DFT-PBEsol predicts that Mg2ZrRh4In in #123 has a C44 of 85.79 GPa, a polycrystalline Poisson's ratio ν (Hill average) of 0.296, a polycrystalline longitudinal sound velocity of 5.424 km s⁻¹, an isotropic aggregate VS of 2.917 km s⁻¹ and a θD from the mean sound velocity of 388.2 K.
DFT-PBEsol predicts that InAlN2 in #166 (ε_biax = +3.6% in the (0001) plane) (remark: doubtful) has a mean phonon thermal conductivity κph at a temperature of 300 K of 5.349 W/(m K), a lattice thermal conductivity perpendicular to the c axis at room temperature of 4.766 W/(m K), a c-axis phonon thermal conductivity κph at room temperature of 6.514 W/(m K) and an orientation-averaged phonon thermal conductivity at room temperature for isotopically pure material of 5.351 W/(m K).
HSE12s+SOC gives ScPdAuSn in F-43m a near-Fermi-level density of states (DOS, window half-width ≈ 0.2 eV) of 0.284 states/eV per atom and a ⟨vF⟩ of 7.738 10⁵ m/s.
PET-OMAD-S (machine-learned potential) predicts that MgSnPSb in #24 has a Hill shear modulus of 18.02 GPa, an aggregate Young's modulus Y (VRH) of 47.60 GPa, a polycrystalline Poisson's ratio ν (Hill average) of 0.321, a polycrystalline longitudinal sound velocity of 4.014 km s⁻¹, an isotropic aggregate VS of 2.062 km s⁻¹ and a θD from the mean sound velocity of 223.9 K.
r2SCAN+SOC gives YZrCu2 in #38 (remark: doubtful: it includes the strain energy of another functional's geometry) a formation energy per atom of -0.13 eV per atom.
DFT-r2SCAN predicts that ZrRhAs in #216 has a formation energy per atom of -1.16 eV per atom.
DFT-r2SCAN gives Al2CS in #115 (remark: without LO-TO splitting) a highest-frequency Γ mode without LO–TO splitting of 720 cm-1.
DFT-PBEsol gives In4Co4BiSb3 in #215 (remark: without LO-TO splitting) a highest-frequency Γ mode without LO–TO splitting of 200 cm-1.
r2SCAN+D3(BJ) predicts that Sr4AgAs in #10 (using the Ba4AgAs cell parameters) has a near-Fermi-level density of states (DOS, window half-width ≈ 0.2 eV) of 0.682 states/eV per atom.
rVV10 predicts that TeSe2 in #5 (uniaxial [010] strain of +1.6%, laterally clamped) (remark: doubtful: it relaxed to a cell whose proportions differ from the given one's by over 8%; without LO-TO splitting) has a highest-frequency Γ mode without LO–TO splitting of 168 cm-1.
DFT-PBEsol gives BaLi2Se2 in #139 (remark: without LO-TO splitting) a highest-frequency Γ mode without LO–TO splitting of 391 cm-1.
DFT-PBEsol gives AgAlSiTe2Se2 in C2 an electron effective mass m* of 0.53 m₀.
PET-OMAD-S (machine-learned potential) gives Ga3B2Bi5 in #119 a bulk modulus B of 52 GPa.
DFT-PBEsol predicts that Cu2O in #224 (ε_biax = +3% in the (111) plane) has a strain energy per atom of 2.853 meV/atom and a mean in-plane stress (negative in compression) of 1.569 GPa.
DFT-PBEsol gives La2PtAl3 in #166 (pressure: 2 GPa) a minimum optical phonon frequency ω_min at the Γ point (imaginary modes negative) of 87.34 cm-1.
PET-OMat-S (machine-learned potential) predicts that NbNi3 in #59 (ε_biax = -0.8% in the (010) plane) has a minimum optical phonon frequency ω_min at the Γ point (imaginary modes negative) of 136.1 cm-1.
DFT-r2SCAN gives NbAu2 in #191 (pressure: 4 GPa) a volume of 16.9 A^3/atom. Experimentally, NbAu2 (P6/mmm) at ambient pressure has a volume of 16.89 Å³/atom (diffraction).
DFT-r2SCAN predicts that CsTlBr2 in #166 (remark: doubtful) has a directional harmonic mean hole mass ⟨1/mh*⟩⁻¹ of 1.543 m₀.
SCAN gives ZrTaTiSi6 in #3 a volume of 14.9 A^3/atom.
rev-vdW-DF2 gives HfMoSe3Te in P3m1 a Hill shear modulus of 21.89 GPa, an aggregate Young's modulus Y (VRH) of 55.88 GPa, a C11 of 128.9 GPa, a C12 of 44.94 GPa, a C13 of 11.05 GPa and a C33 of 45.58 GPa.
r2SCAN+rVV10 predicts that Ag2Al2SSe3 in C2 (remark: doubtful) has a directional harmonic mean hole mass ⟨1/mh*⟩⁻¹ of 0.607 m₀.
DFT-PBEsol gives Ta2VB4 in #71 a near-Fermi-level density of states (DOS, window half-width ≈ 0.2 eV) of 0.353 states/eV per atom, a Hill shear modulus of 220.9 GPa, an aggregate Young's modulus Y (VRH) of 531.1 GPa, a polycrystalline Poisson's ratio ν (Hill average) of 0.202, a polycrystalline longitudinal sound velocity of 7.285 km s⁻¹ and an isotropic aggregate VS of 4.450 km s⁻¹.
DFT-PBEsol gives NaMg4Sb3 in #166 (remark: doubtful) a static εr of 18.0.
DFT-r2SCAN gives Cs2PdSe2 in #71 (using the Cs2PdS2 cell parameters) a minimum optical phonon frequency ω_min at the Γ point (imaginary modes negative) of 37.27 cm-1, a mean high-frequency relative permittivity of 6.063 and a static refractive index n(0) averaged over directions of 2.462.